Computed values

| Formula | Space group | System | Theory | Remark | Calculated E_gap [eV] | observed |
|---|---|---|---|---|---|---|
| BiKS2 | P-3m1, #164 | - | HSE06 | - | 1.9 | BiKS2 (R-3m): optical gap 1.55 eV (at room temperature, by diffuse reflectance, on a powder) |
| CaAu2GaAl | - | (100) film, about 8 Å thick | HSEsol+SOC | - | 0.0 | - |
| MgNiN | P4/mmm | (110) surface, 13.2 Å film | LDA | - | 0.0 | - |
| FeCo | R-3m, #166 | - | PBEsol | - | 0.0 | FeCo (phase not stated): band gap 0 eV (metallic, no gap) |
| SnSr2O4 | Cmce, #64 | - | PBEsol | - | 3.0 | optical gap 4.6 eV (roughly, at an unstated temperature, by optical absorption) |
| Ga4PdSr | Cmcm, #63 | - | r2SCAN+SOC | - | 0.0 | - |
| VZrSe4 | P2/m, #10 | isolated sheet, 2-layer | HISS | - | 0.0 | - |
| Pb3CdSSe3 | Cm | (010) surface, 4.2 Å film | HSE06 | - | 2.5 | - |
| (110) SnAgSb surface | F-43m, #216 | 4.8 Å slab | HSE06 | - | 0.0 | - |
| BaCaSb | P4/nmm | (100) surface, 12.3 Å film | r2SCAN+D3(BJ)+SOC | - | 0.0 | - |
| InCo4O8 | F-43m, #216 | - | HSE06 | doubtful: the run may have ended in a false, metastable or unconverged electronic or spin state | 0.0 | - |
| (11-20) Sn3TiSr surface | P63/mmc, #194 | 3.5 Å slab | HISS | - | 0.0 | - |